intermetallic IrPdCuAl in F4̄3m (uniaxial strain ε = +1% along [110]) was studied in GAM, where its V/N equals 13.9 Å³ per atom.
NiWP₂ (nickel tungsten phosphide) in P6₃/mmc was studied in HSE06, where its V/N equals 13.2 Å³ per atom.
Within r2SCAN, intermetallic YSc₂ in R3̄m is found to have a V/N of 27.5 Å³ per atom.
Within LDA+U, VSnO₂ (vanadium tin oxide) in R3̄m is found to have a V/N of 13.3 Å³ per atom.
HP3-SiS₂ (ε_biax = -1.6% in the (001) plane) was studied in LDA, where its V/N equals 20.2 Å³ per atom. Experimentally, unstrained SiS2 (I-42d) has a volume of 21.34 Å³/atom (diffraction).
Within HSE06, CsZnTlF4 in I4mm is found to have a V/N of 18.9 Å³ per atom.
Within r2SCAN+SOC, intermetallic LaIrZn in P6̄m2 (uniaxial strain ε = +1.6% along [11̄00]) is found to have a V/N of 22.0 Å³ per atom.
Within PET-OMAD-S (machine-learned potential), In4Ga3As7 in R3m is found to have a V/N of 25.9 Å³ per atom.
Within HSE06, ordered In₀.₅Al₀.₅P₀.₅Sb₀.₅ in Pmm2 is found to have a V/N of 27.1 Å³ per atom.
intermetallic Au₃Ag₂ in C2/m was studied in r2SCAN, where its V/N equals 17.4 Å³ per atom.
TiMo₂TaSi₄ (titanium molybdenum tantalum silicide) in Pmm2 was studied in PBEsol, where its V/N equals 14.6 Å³ per atom.
CuAuCdGeTe₄ in I4̄ was studied in r2SCAN, where its V/N equals 30.1 Å³ per atom.
Ge₇C in Amm2 (ε_biax = -1.6% in the (001) plane) was studied in HSE06, where its V/N equals 19.6 Å³ per atom.
Within TM, NbB₄ (niobium boride) in P6₃/mmc is found to have a V/N of 8.6 Å³ per atom.
Within PBEsol, intermetallic TiCuPt in P6₃/mmc is found to have a V/N of 14.4 Å³ per atom.
V4AgCuC2 in P-6m2 was studied in PET-MAD-S 1.6 (machine-learned potential), where its V/N equals 11.8 Å³ per atom.
Within rVV10, Ga₃BP₄ in R3m (uniaxial strain ε = +1% along [0001]) is found to have a V/N of 18.9 Å³ per atom.
Within HSE06, Sr3AsClBr2 in P4/mmm is found to have a V/N of 34.2 Å³ per atom.
Within r2SCAN, CaLa2AuAl3Ge2 in Amm2 is found to have a V/N of 22.6 Å³ per atom.
Within PET-OMAD-S (machine-learned potential), AlGaAsSb in Cc is found to have a V/N of 25.6 Å³ per atom.
Within MACE-MPA-0 (machine-learned potential), Y₃ScO (yttrium scandium oxide) in Pm3̄m is found to have a V/N of 23.4 Å³ per atom.
Within PBEsol, NaIrF₆ (sodium iridium fluoride) in R3̄ (remark: doubtful: two programs disagree under PBEsol) is found to have a V/N of 16.3 Å³ per atom.
AlB₂N₃ in Cm was studied in LDA, where its V/N equals 8.4 Å³ per atom.
Cs₂SCl₄Br₂ in I4/mmm was studied in HSE06, where its V/N equals 33.3 Å³ per atom.
Within LDA, CaLaPdAu in F-43m is found to have a V/N of 22.5 Å³ per atom.
Within optB86b-vdW, CaAlSi (calcium aluminum silicide) in Cmcm is found to have a V/N of 20.7 Å³ per atom.
ordered Ga₀.₇₅Al₀.₂₅P₀.₂₅Sb₀.₇₅ in Pmm2 was studied in PBEsol, where its V/N equals 26.3 Å³ per atom.
Within HSE06, intermetallic Mo₂Cr₃Fe in R3̄m (under an applied pressure of 8 GPa) is found to have a V/N of 12.1 Å³ per atom.
Within optB88-vdW, CsScCdF₆ (cesium scandium cadmium fluoride) in P312 is found to have a V/N of 19.3 Å³ per atom.
intermetallic Nb₆IrSn in Pm3̄ was studied in r2SCAN, where its V/N equals 17.8 Å³ per atom.
AlGaSnI6 in R3 was studied in LDA, where its V/N equals 35.8 Å³ per atom.
Within HSEsol+SOC, ordered Ga₀.₂₅Al₀.₇₅P₀.₅Sb₀.₅ in Cm is found to have a V/N of 24.0 Å³ per atom.